Simulation summary

B1 AlN, (001) surface plane, film 6.1 angstroms in thickness
functional: DFT (PBE)
ionization energy: 4.89 eV
expt.: AlN (P63mc): ionisation energy = 9.5 eV (air-exposed epitaxial film, unchanged after sputter and anneal, synchrotron ARUPS)

In5P3As2 (I-4m2), (100) surface plane, film 8.6 angstroms in thickness
functional: DFT (PBE)
ionization energy: 5.03 eV

thortveitite-type Sc2Si2O7, (110) surface plane, film 15.2 angstroms in thickness
functional: WC
ionization energy: 7.11 eV

YF3 (yttrium fluoride) (P-3m1), (10-10) surface plane, film 13.6 angstroms in thickness
functional: DFT (PBE)
ionization energy: 8.72 eV

As2SSe2, two-dimensional structure
functional: AM05
remark: doubtful
ionization energy: 5.17 eV

InAl3As4 (indium aluminum arsenide) (Cm), (010) surface plane, film 10.2 angstroms in thickness
functional: DFT (PBEsol)
ionization energy: 5.25 eV

Ga2AlSb3 (gallium aluminum antimonide) (Imm2), (100) surface plane, film 6.5 angstroms in thickness
functional: HSE06 hybrid DFT
ionization energy: 4.96 eV

KAg3Se2 (C2/m), (110) surface, 4.2 Å film
functional: DFT (PBE)
ionization energy: 4.75 eV

Cd3SSeTe (P3m1), (11-20) surface plane, film 6.6 angstroms in thickness
functional: PBEsol+D3(BJ)
ionization energy: 5.63 eV

Bi2Se3, sheet
functional: DFT (PBEsol)
ionization energy: 5.93 eV

moganite (SiO2), (001) surface plane, film 13.7 angstroms in thickness
functional: TPSS
ionization energy: 6.77 eV
expt.: SiO2 (amorphous): ionisation energy = 9.4 eV

Al3PAs2 (P3m1), (11-20) surface plane, film 5.9 angstroms in thickness
functional: DFT (PBEsol)
ionization energy: 5.44 eV

GaS (gallium sulfide) (P63mc), two-dimensional structure, layer count 2
functional: PBE+D3(BJ)
ionization energy: 5.92 eV
expt.: GaS (P63/mmc): ionisation energy = 6.5 eV (ultraviolet photoemission in ultrahigh vacuum)

Rh2O3(II)-type In2O3, (100) surface plane, film 4.0 angstroms in thickness
functional: DFT (PBE)
ionization energy: 6.13 eV
expt.: In2O3 (Ia-3): ionisation energy = 8.15 eV

InCu3O2 (indium copper oxide) (R-3m), (0001) surface plane, film 9.8 angstroms in thickness
functional: PBE+D3(BJ)
ionization energy: 4.52 eV

MoSeTe (R3m), two-dimensional structure, layer count 3
functional: r2SCAN meta-GGA
remark: doubtful
ionization energy: 5.67 eV

Ga2Al3P2As3 (Imm2), (100) surface, 7.9 Å film
functional: HSEsol
ionization energy: 5.79 eV

Al2NP (P3m1), (11-20) surface plane, film 6.9 angstroms in thickness
functional: PW91
ionization energy: 5.22 eV

hexagonal CdTe, (10-10) surface plane, film 4.0 angstroms in thickness
functional: HSE06 hybrid DFT
ionization energy: 5.84 eV
expt.: CdTe (F-43m): ionisation energy = 5.9 eV (sum of gap and electron affinity)

BaCdPF (P4/nmm), (100) surface plane, film 8.6 angstroms in thickness
functional: HSE06@PBE
ionization energy: 4.11 eV

vacancy-ordered double perovskite Rb2TeCl6, (111) surface plane, film 18.3 angstroms in thickness
functional: r2SCAN meta-GGA
ionization energy: 6.39 eV

CaCN2 (R-3m), (11-20) surface, 7.4 Å film
functional: DFT (PBE)
ionization energy: 4.66 eV

SnGeO4 (Cmmm), (100) surface plane, film 13.1 angstroms in thickness
functional: PBE0@PBE
ionization energy: 9.73 eV

InAlSb2 (P3m1), (11-20) surface, 8.9 Å film
functional: SCAN
ionization energy: 5.07 eV